First-principles data

At the r2SCAN level, B2 YAu (space group Pm3̄m) shows an atomic volume of 23.0 A^3/atom. As measured, it has a volume of 22.54 Å³/atom (diffraction).
According to HSEsol, tetragonal PbZn₁₅Be₁₆Se₃₂ (space group I4̄) has a computed band gap with SOC of 2.08 eV, a mass per unit volume of 5.09 g/cm^3 and a decomposition energy (negative if stable) of 39 meV/atom.
According to r2SCAN+rVV10, rhombohedral Hg₂In₂Te (space group R3̄m) has a ΔE_f of -0.17 eV per atom.
According to r2SCAN, hexagonal SrSnO₃ (strontium tin oxide) (space group P6₃/mmc) has a ΔE_f of -2.30 eV per atom.